First-principles data

PBE0-1/3 gives KBe4As3 [P4/mmm] a computed Eg of 2.07 eV. MACE-MPA-0 (machine-learned potential) gives InBiS2 [No. 166] an incompressibility of 73 GPa. DFT (PBEsol) gives Pr2Zr2O5S2 [No. 139] (+3% biaxial strain in the (001) plane) a lattice parameter along the a axis of 4.082 Å, a cell parameter along the c axis of 23.25 Å, a ρ_calc of 5.217 g/cm³, a nearest-neighbor distance averaged over all atoms of 2.276 Å, a min. O–1NN distance of 1.951 Å and a longest O bond length in the first coordination shell of 2.103 Å. MACE-MPA-0 (machine-learned potential) gives Pt3ZrO [No. 221] an average volume per atom of 16.0 Å3/atom. rVV10 predicts that carbon diselenide (CSe2) [No. 64] has an average volume per atom of 27.5 Å3/atom. HSE06 hybrid DFT gives Tl2MnSiTe4 [No. 121] a Debye temperature derived from elastic moduli of 133.7 K. HSE06 hybrid DFT gives MnFe5Ga4 [No. 123] (+3.38% shear strain between [100] and [001]) a magnetic moment per atom of 1.80 μ_B/atom. MACE-MPA-0 (machine-learned potential) predicts that Y4ScSb5 [No. 87] has a heat of formation of -1.11 eV/atom. DFT (PBEsol) predicts that Mg2Hg3S4Se [I-4m2] has a heat of formation of -0.63 eV/atom. r2SCAN+D3(BJ) predicts that C14H22CuN4 [P-1] has a lowest zone-center optical phonon frequency (negative if imaginary) of -39.47 cm-1. HSE06 hybrid DFT gives Ca2TaN3 [No. 12] a computed lowest direct band-gap energy E_dir of 2.372 eV. r2SCAN meta-GGA gives PdAuAgSn2 [P3m1] a D(E) averaged from about 0.2 eV below to about 0.2 eV above EF of 0.302 states/eV per atom. rVV10 predicts that C12H12N2Po2 [No. 2] (remark: without LO-TO splitting) has a top zone-centre optical mode of 3112 cm-1. DFT-LDA gives BaMoSe3 [No. 194] a computed Eg of 0.00 eV. r2SCAN meta-GGA gives Hf3Cr2C2N3 [No. 107] a D(E) averaged from about 0.2 eV below to about 0.2 eV above EF of 0.226 states/eV per atom, a spin polarisation near the Fermi level of 44.28 % and a max. atomic spin moment ms of 3.048 Bohr magnetons. r2SCAN meta-GGA gives Ti2Au2AlIn [P-4m2] an elastic tensor component C13 of 97.84 GPa, an elastic tensor component C33 of 176.7 GPa, an elastic tensor component C44 of 66.71 GPa, a ν_VRH of 0.309, a longitudinal sound speed in the polycrystalline material of 4.705 km s⁻¹ and a S-wave velocity of the polycrystalline material of 2.475 km s⁻¹. HSE06 hybrid DFT gives Al2O6BrCl [No. 160] (on the lattice of Tl2O6BrCl) a nearest-neighbor distance averaged over all atoms of 1.698 Å and an average distance from the Al site to its 9 nearest neighbors of 3.044 Å. DFT (PBEsol) predicts that Fe3Ir4Si [No. 139] (remark: not the ground state) has a heat of formation of -0.16 eV/atom. HSE06 hybrid DFT predicts that Pd2AuTe6 [P-31m] has a computed Eg of 0.00 eV. Experiment gives unstrained S (orthorhombic, Fddd) a band gap of 2.6 eV. evGW@r2SCAN predicts that elemental sulfur (S) [No. 154] (+3% biaxial strain in the (11-20) plane) has a computed Eg of 4.32 eV. MACE-MPA-0 (machine-learned potential) predicts that MoFe3 [Pm-3m] has a heat of formation of 0.11 eV/atom. vdW-DF-C09 predicts that Nb2PbO6 [C2/c] has a computed Eg of 2.76 eV. Measurements on Ba2BiNbO6 (double perovskite, R-3) find a band gap of 2.8 eV (film, 300 K, UV-vis-NIR absorption). DFT-LDA gives Ba2BiNbO6 [No. 12] a computed Eg of 1.90 eV. r2SCAN+D3(BJ) predicts that SNF3 [No. 62] (remark: doubtful: two programs disagree under rev-vdW-DF2) has an average volume per atom of 14.2 Å3/atom.